wurtzite-derived ZnSiN2; DFT-r2SCAN; E_form -1.0 eV per atom
Pb3Bi2S6 [Cmcm]; PBE0 (remark: it relaxed far from the starting structure); computed electronic band gap 1.8 eV
1T-VSe2 [P-3m1]; BEEF-vdW (remark: without LO-TO splitting); top zone-centre optical mode 305 cm⁻¹
B2 CsI; r²SCAN-L; zone-center TO phonon frequency 58.0 cm⁻¹ [lab value: zone-centre TO phonon = 64.2 cm⁻¹ (CsCl type, infrared absorption)]
1T-PtS2 [P-3m1]; r²SCAN0; computed E_g^dir 3.02 eV
FeSi-type OsSi [P2_13], on the r2SCAN structure; LC-ωPBE; computed electronic band gap 5.7 eV [lab value: band gap = 0.34 eV (cubic FeSi type, 300 K)]
cubic SrTiO3 [Pm-3m]; r²SCAN+D4; second-order elastic constant C33 359 GPa; second-order elastic constant C44 124 GPa; second-order elastic constant C66 124 GPa [lab value: C44 = 123.6 GPa (single crystal, 293 K, ultrasonic)]
CdCl2-type NiI2; PBE0; E_form -0.6 eV per atom [lab value: formation enthalpy = -22.4 kcal/mol (298 K)]
CdO [Fm-3m]; revTPSS (remark: without LO-TO splitting); top zone-centre optical mode 268 cm⁻¹ [lab value: highest zone-centre phonon = 262 cm⁻¹ (rocksalt, infrared measurements)]
half-Heusler HfNiSn [F-43m]; BEEF-vdW; shear modulus (isotropic average) 75.1 GPa; isotropic Young's modulus 187 GPa; isotropic transverse contraction ratio 0.246; second-order elastic constant C11 231 GPa; second-order elastic constant C12 68.9 GPa; second-order elastic constant C13 68.9 GPa [lab value: shear modulus = 65.9 GPa (half-Heusler, isotropic polycrystal, printed as c44, RUS), Young's modulus = 161.1 GPa (half-Heusler, polycrystal, RUS), Poisson's ratio = 0.223 (half-Heusler, polycrystal, hot-pressed)]
cubic SrF2; HSEsol (remark: of the electrons alone, at long wavelengths); refractive index 1.46; double refraction 0.000 [lab value: refractive index = 1.44 (nominal over transparency range)]
Li2ZrF6 [P-31m]; HSEsol; computed E_g^dir 9.29 eV
Co2Si [Pnma]; vdW-DF2; spin magnetic moment μ_S on the cobalt atom 0.60 μB
rock salt EuSe [Fm-3m]; r²SCANh; spin magnetic moment μ_S on the europium atom 6.90 μB [lab value: ordered moment = 6.96 μB (NaCl type, for Eu, extrapolated to 0 K)]
chalcopyrite AgGaSe2 [I-42d]; PBE+D3; mean atomic volume 25 Å^3/atom [lab value: volume = 24.26 Å³/atom (diffraction)]
Ba4Ru3O10 [Cmce]; MS2; B_0 107 GPa [lab value: bulk modulus = 113.3 GPa (X-ray diffraction to 5.4 GPa)]